LDA predicts that Ti₃MoRu₂ (space group No. 65) has a near-Fermi-level density of states (DOS, window half-width ≈ 0.2 eV) of 0.767 states/eV per atom.
HSE gives Hf₂CrN (space group No. 166) a lowest q = 0 optical phonon frequency ν_opt (minus sign if imaginary) of 96.67 cm^-1.
PET-MAD-S 1.6+D3(BJ) (machine-learned potential) predicts that MgZnO2 (space group R3m) (at 10 GPa) has an average volume per atom of 11.0 Å^3/atom.
LDA predicts that Co₅Al₄Ge (space group No. 123) (ε = +1% along [001], all other strain components zero) has a near-Fermi-level density of states (DOS, window half-width ≈ 0.2 eV) of 0.626 states/eV per atom, a spin polarisation near the Fermi level of 14.73 % and a maximum local spin moment of 0.450 Bohr magnetons.
As measured, unstrained Sc3InN (Pm-3m) has a volume of 17.60 Å³/atom (diffraction). HSE gives antiperovskite Sc₃InN ([111] axis strained uniaxially by -3%) an average volume per atom of 17.3 Å^3/atom.
PET-OMat-S (machine-learned potential) predicts that HfV₄W (space group No. 216) has a heat of formation of -0.04 eV atom⁻¹.
r²SCAN predicts that Ta₂Si₃C₅ (space group No. 156) has an average volume per atom of 11.9 Å^3/atom.
PET-OMAD-S (machine-learned potential) predicts that TiTaW₄ (space group No. 65) has a modulus of rigidity (Hill average) of 82.24 GPa, a modulus of elasticity (Hill average) of 220.5 GPa, a Poisson's ratio from the Hill-averaged bulk and shear moduli of 0.341, a speed of sound (longitudinal, polycrystalline) of 4.515 km s⁻¹, a vt (polycrystal) of 2.219 km s⁻¹ and a Debye temperature (elastic) of 294.5 K.
LDA predicts that SrZrPt2Zn2 (space group P-3m1) has a near-Fermi-level density of states (DOS, window half-width ≈ 0.2 eV) of 0.669 states/eV per atom.
In the lab, unstrained Li2O (Fm-3m) shows a volume of 8.23 Å³/atom (diffraction). GGA-PBEsol gives Li₂O (space group No. 225) ([110] axis strained uniaxially by +1.6%) an average volume per atom of 8.1 Å^3/atom.
LDA predicts that YSi2 (space group P6/mmm) (+1.6% uniaxial strain along [0001]) (remark: without LO-TO splitting) has a maximum zone-center phonon frequency (no LO-TO splitting) of 432 cm^-1.
HSE gives HgCd₆SeTe₆ (space group No. 160) a calculated lowest direct band-gap energy E_dir of 0.701 eV and a mh* (harmonic average over directions) of 0.213 m0.
r²SCAN gives CdGaSbTe (space group R3m) (+1.5% biaxial strain in the (0001) plane) a length of lattice vector a of 4.512 Å, a cell parameter along the c axis of 22.15 Å, a crystallographic density Dx of 5.504 g cm⁻³, a ⟨dNN⟩ of 2.719 Å, a shortest Te–neighbor distance in the first coordination shell of 2.679 Å and a first-shell Te bond distance (max.) of 2.835 Å.
PET-OMat-S (machine-learned potential) predicts that Ta₂WMo (space group No. 225) has a heat of formation of -0.13 eV atom⁻¹.
SCAN+rVV10 predicts that Cs₂AuCl (space group No. 160) (remark: doubtful) has a mh* (harmonic average over directions) of 5.298 m0.
LDA predicts that Al3NP2 (space group P63mc) (remark: doubtful: it includes the strain energy of another functional's geometry) has a heat of formation of -0.71 eV atom⁻¹.
PET-MAD-S 1.6 (machine-learned potential) gives NaLi₃Sr₂Se₄ (space group No. 8) a heat of formation of -1.77 eV atom⁻¹.
vdW-DF-C09 predicts that TaIr2 (space group Cmcm) (remark: doubtful: it includes the strain energy of another functional's geometry) has a heat of formation of -0.51 eV atom⁻¹.
TPSSh gives GaAlB₂As₄ (space group No. 8) a calculated energy gap of 1.18 eV.
GGA-PBEsol predicts that CaMgHf₂O₆ (space group No. 44) has a static dielectric constant of 30.4.
GGA-PBEsol gives LiCuInAlTe₄ (space group No. 82) (ε = +3% along [110], all other strain components zero) a lowest q = 0 optical phonon frequency ν_opt (minus sign if imaginary) of 48.79 cm^-1.
TASK predicts that MnPtO₄ (space group No. 2) has a calculated energy gap of 0.95 eV.
rMS-RPBEl gives Ge₃Si (space group No. 160) (+2% equibiaxial strain in (0001)) a strain energy of 9.871 meV per atom and a direction-averaged in-plane stress σip (positive for tension) of 3.471 GPa.
TASK predicts that TiPdSi (space group No. 216) has a calculated energy gap of 0.97 eV.
HSE predicts that Y₂AlInO₆ (space group No. 8) (remark: doubtful: it includes the strain energy of another functional's geometry) has a ΔH_mix relative to YInO₃ (P63cm) and YAlO₃ (P63cm) of -4.030 meV per atom.
PET-OMAD-S (machine-learned potential) gives In₇PSb₆ (space group No. 119) a heat of formation of -0.07 eV atom⁻¹.
HSE predicts that HgZnTe₂ (space group No. 8) has an average volume per atom of 32.0 Å^3/atom.
PBEsol+DMFT predicts that Ba₂V₃O₉ (space group No. 4) (+1% biaxial strain parallel to (001), zero out-of-plane strain) has a largest long-lived d-shell local moment in the paramagnetic state of 0.996 Bohr magnetons and a maximum equal-time d-shell moment of 1.577 Bohr magnetons.
HSE gives AlB2-type LuB₂ a calculated energy gap of 0.00 eV.
RS-DDH predicts that KNa2P (space group Pmmn) has a calculated lowest direct band-gap energy E_dir of 1.089 eV.
SevenNet-l3i5 (machine-learned potential) predicts that Ni2PbO4 (space group Fd-3m) has an average volume per atom of 12.3 Å^3/atom.
HSE06+D3(BJ) gives Y₂O₂BrI (space group No. 99) an average volume per atom of 20.9 Å^3/atom.